DFT results

Within r2SCAN meta-GGA, the (321) face of tungsten (W) in Pm-3n is found to have a surface energy σ of 3.83 J/m². In the lab, W (Im-3m) shows a mean surface energy of 2.8 J/m² (solid-vapor surface). Within r2SCANh, ilmenite NaBiO3 in R-3 is found to have a computed Eg of 2.57 eV. In the lab, NaBiO3 (R-3) shows a band gap of 2.6 eV. MgHg2CdTe4 in I-42m was studied in Boltzmann equation in r2SCAN, where its wave-like tunneling fraction of the lattice thermal conductivity at 300 K from the Boltzmann transport equation with r2SCAN equals 10.00 %, its max/min LTC anisotropy at 300 K (DFT-r2SCAN + BTE) equals 1.42, its r2SCAN BTE phonon thermal conductivity κph in the direction of poorest heat conduction at 300 K equals 0.63 W/(m·K), its mean ratio of phonon line width to phonon frequency at 300 K (DFT-BTE, r2SCAN) equals 5.30 % and its directionally averaged lattice contribution to the thermal conductivity at 300 K (DFT, r2SCAN) equals 0.80 W/(m·K). Within the RPA on formation and cohesion (on r2SCAN's orbitals), TaNb2C2 in R-3m is found to have a formation energy in the random phase approximation of -0.67 eV atom⁻¹ and a RPA cohesive energy of 7.91 eV atom⁻¹. Within Boltzmann equation in r2SCAN, LaAgOTe in P4/nmm is found to have a wave-like tunneling fraction of the lattice thermal conductivity at 300 K from the Boltzmann transport equation with r2SCAN of 9.92 %, a max/min LTC anisotropy at 300 K (DFT-r2SCAN + BTE) of 2.58, a r2SCAN BTE phonon thermal conductivity κph in the direction of poorest heat conduction at 300 K of 0.67 W/(m·K), a mean relative phonon linewidth at 300 K (r2SCAN) of 7.2 % and a mean κ_lat at T = 300 K obtained by solving the phonon Boltzmann equation with r2SCAN force constants of 1.37 W/(m·K). the NiAs-type IrSn (11-20) surface was studied in r2SCAN meta-GGA, where its WF equals 4.71 eV. Within HSE06 hybrid DFT, Gd3Ga5O12 garnet is found to have a computed Eg^dir of 5.17 eV. Experimentally, it has a band gap of 5.7 eV (garnet, 298 K). Within r2SCAN meta-GGA, Ge5Te6 in R-3 is found to have a volume per atom of 31.2 Å³ per atom. TiSe5 in Cmcm was studied in r2SCAN+D4, where its G equals 15 GPa and its E-modulus equals 39 GPa. NiAs-type ScTe in P63/mmc (wavelength: 555, thickness: 200) was studied in PBEsol, for the best-conducting or the mean polarisation (remark: above a zero of ε1 at 1.34 eV that is too damped to count), where its first plasmon energy Ep (best-conducting or mean polarisation) equals 16.32 eV. Heusler ScCu2Ga in Fm-3m was studied in r2SCAN meta-GGA, where its enthalpy of formation equals -0.40 eV atom⁻¹. Within r2SCANh, stoiberite (Cu5V2O10) is found to have a computed Eg of 2.21 eV. As measured, Cu5V2O10 (P21/c) has a band gap of 2.03 eV (film, spectroscopic ellipsometry).